{"formula": "intermetallic Zr3Mn8Al", "sg": "Cm", "xc": "r²SCAN", "volume [Å³ per atom]": 16.0}
{"formula": "strontium silver oxide SrAgO2", "sg": "C2/m", "xc": "r²SCAN", "volume [Å³ per atom]": 15.4}
{"formula": "intermetallic Sr5Zn5Ga2", "sg": "C2/m", "xc": "r²SCAN", "volume [Å³ per atom]": 28.4}
{"formula": "intermetallic CeGa", "sg": "Cmcm", "xc": "r²SCAN", "volume [Å³ per atom]": 26.4}
{"formula": "Na2Al2Si3O10·2H2O", "sg": "Fdd2", "xc": "r²SCAN", "volume [Å³ per atom]": 12.2, "observed": "volume 12.29 Å³/atom (293 K, diffraction)"}
{"formula": "intermetallic TiNi4Cu3", "sg": "I4/mmm", "xc": "r²SCAN", "volume [Å³ per atom]": 11.3}
{"formula": "intermetallic Hf2Mn2Al", "sg": "P4/mbm", "xc": "r²SCAN", "volume [Å³ per atom]": 17.4}
{"formula": "titanium tantalum phosphide Ti5Ta5P6", "sg": "Amm2", "xc": "r²SCAN", "volume [Å³ per atom]": 14.5}
{"formula": "uranium plutonium fluoride UPu2F8", "sg": "C2/m", "xc": "r2SCAN+U", "volume [Å³ per atom]": 18.3}
{"formula": "lanthanum rhodium germanide La3Rh4Ge4", "sg": "I-43m", "xc": "r²SCAN", "volume [Å³ per atom]": 20.6}
{"formula": "intermetallic Cs2RbIn9", "sg": "I-4m2", "xc": "r²SCAN", "volume [Å³ per atom]": 35.5}
{"formula": "intermetallic CaPt2Cu3", "sg": "P6/mmm", "xc": "r²SCAN", "volume [Å³ per atom]": 16.0}
{"formula": "C20H24Cl4N6Zn2", "sg": "P-1", "xc": "r2SCAN+rVV10", "volume [Å³ per atom]": 10.9}
{"formula": "intermetallic PtZnAl2", "sg": "Cmcm", "xc": "r²SCAN", "volume [Å³ per atom]": 15.6}
{"formula": "RaNiIO6", "sg": "P312", "xc": "r²SCAN", "volume [Å³ per atom]": 15.2}
{"formula": "intermetallic Ti2PdAl8", "sg": "P4/mmm", "xc": "r²SCAN", "volume [Å³ per atom]": 16.0}
{"formula": "intermetallic Zr3Ru2Pt", "sg": "P4/mmm", "xc": "r²SCAN", "volume [Å³ per atom]": 17.8}
{"formula": "Zr2ON2", "sg": "Cm", "xc": "r²SCAN", "volume [Å³ per atom]": 12.1}
{"formula": "potassium titanium selenide KTi2Se4", "sg": "P2/m", "xc": "r2SCAN+rVV10", "volume [Å³ per atom]": 25.9}
{"formula": "intermetallic Y4Co2Zn3", "sg": "P2/m", "xc": "r²SCAN", "volume [Å³ per atom]": 20.7}
{"formula": "Li2Ba2TeO6", "sg": "R-3m", "xc": "r²SCAN", "volume [Å³ per atom]": 13.6}
{"formula": "Ra5HO4", "sg": "C2/m", "xc": "r²SCAN", "volume [Å³ per atom]": 23.7}
{"formula": "intermetallic Ba4Cu", "sg": "I4/m", "xc": "r²SCAN", "volume [Å³ per atom]": 49.4}
{"formula": "intermetallic Sr2Zn3Al2", "sg": "C2/m", "xc": "r²SCAN", "volume [Å³ per atom]": 22.9}